Calculated properties

Within optB86b-vdW, CsBi₄Te₆ (space group C2/m) is found to have an a of 52.024 Å, a lattice parameter b of 4.412 Å, a lattice constant c of 14.476 Å and a unit cell parameter beta of 101.44 deg. Measurements on it find a = 51.92, b = 4.402, c = 14.512 Å (single crystal, 293 K, single-crystal X-ray diffraction, on the paper's own axes).
cubic perovskite KNbO₃ was studied in B3LYP, where its B_0 equals 190 GPa. Measurements on KNbO3 (perovskite, Amm2) find a bulk modulus of 138 GPa.
Within B3LYP, Pb₅Ge₃O₁₁ (space group P3) is found to have a formation energy per atom of -1.54 eV/atom.
orthorhombic perovskite TbFeO₃ was studied in LDA, where its formation energy per atom equals -2.74 eV/atom. Measurements on TbFeO3 (Pnma) find a formation enthalpy of -1372 kJ/mol (298.15 K, solid-state electrochemical cells and DSC).
Within HSE06, corrected for spin-orbit coupling, tetragonal PbTiO₃ is found to have a calculated minimum direct energy gap of 3.73 eV.
Ba₂Cu₃O₄Cl₂ (space group I4/mmm) was studied in optB88-vdW, where its longitudinal sound speed equals 4.23 km s⁻¹, its shear wave velocity equals 2.20 km s⁻¹ and its θ_Debye equals 254 K.
Pd2Ga (space group Pnma) was studied in rev-vdW-DF2, where its a equals 5.536 Å, its lattice parameter b equals 4.076 Å and its lattice constant c equals 7.842 Å. When Pd2Ga (Pnma) is measured, a = 5.493, b = 4.064, c = 7.814 Å (diffraction, on the paper's own axes).
NbS₂Cl₂ (space group C2/m) was studied in PBE (remark: it relaxed far from the starting structure), where its average volume per atom equals 26.9 A^3/atom. Measurements on it find a volume of 21.75 Å³/atom (diffraction).
AlAs was studied in RPBE (remark: without LO-TO splitting), where its top zone-centre optical mode equals 340 cm⁻¹. Experiment gives it a highest zone-centre phonon of 363 cm⁻¹ (zinc blende, Raman).
spinel NiCr₂O₄ (space group Fd3̄m) was studied in r2SCAN, where its spin magnetic moment of Ni equals 1.58 μB. In the lab, NiCr2O4 (Fddd) shows an ordered moment of 1.83 μB (for Ni, 2 K, neutron powder diffraction).
Within revPBE+D3, chalcopyrite CuGaS₂ (space group I4̄2d) is found to have an a of 5.279 Å and a lattice constant c of 10.443 Å. When CuGaS2 (I-42d) is measured, a = 5.36, c = 10.49 Å (chalcopyrite, 298 K).
Within HSEsol, half-Heusler ErPdSb is found to have a B_0 of 107 GPa.
BaLa₂In₂Se₇ (space group Pbam) (on the r2SCAN+rVV10 structure) was studied in LC-ωPBE, where its calculated minimum direct energy gap equals 5.92 eV.
Within AM05, LiV₃O₈ (space group P2₁/m) is found to have an a of 6.847 Å, a lattice parameter b of 3.551 Å, a lattice constant c of 11.764 Å and a unit cell parameter beta of 104.96 deg.
Within PBEsol, YVO₄ (space group I4₁/amd) is found to have an average volume per atom of 13.1 A^3/atom. In the lab, YVO4 (I41/amd) shows a volume of 13.28 Å³/atom (diffraction).
Eu₃Fe₅O₁₂ (space group Ia3̄d) was studied in HSE06, where its net magnetic moment μ equals 0.65 μB/atom. Experimentally, it has a saturation moment per atom of 0.139 μB (garnet, 0 K).
Within r2SCANh, natisite-type Li₂TiGeO₅ is found to have an average volume per atom of 10.7 A^3/atom.
Within r2SCAN, Ca₁₀Ge₁₆B₆O₅₁ (space group Pba2) is found to have an average volume per atom of 11.3 A^3/atom.
Within r2SCAN, hercynite (FeAl₂O₄) is found to have a C33 of 277 GPa, a C44 of 116 GPa and a C66 of 116 GPa. In the lab, it shows a C44 of 133.5 GPa (single crystal, MHz ultrasonics).
alpha-CoI2 (space group P-3m1) was studied in r2SCAN0, where its formation energy per atom equals -0.77 eV/atom. As measured, CoI2 (P-3m1) has a formation enthalpy of -88.7 kJ/mol, or -0.306 eV/atom (298 K).
Within PBEsol, UN (space group Fm-3m) is found to have an average volume per atom of 13.9 A^3/atom. As measured, it has a volume of 14.56 Å³/atom (diffraction).
BaMn₂As₂ (space group I4/mmm) was studied in SCAN, where its average volume per atom equals 23.0 A^3/atom.
Hf₂InC MAX phase (space group P6₃/mmc) was studied in BLYP, where its longitudinal sound speed equals 4.55 km s⁻¹, its shear wave velocity equals 2.73 km s⁻¹ and its θ_Debye equals 340 K. As measured, it has a Debye temperature of 330 K (211 MAX phase, calorimetric).
Within BEEF-vdW, CoPS₃ (space group C2/m) is found to have a longitudinal sound speed of 4.03 km s⁻¹, a shear wave velocity of 2.28 km s⁻¹ and a θ_Debye of 192 K.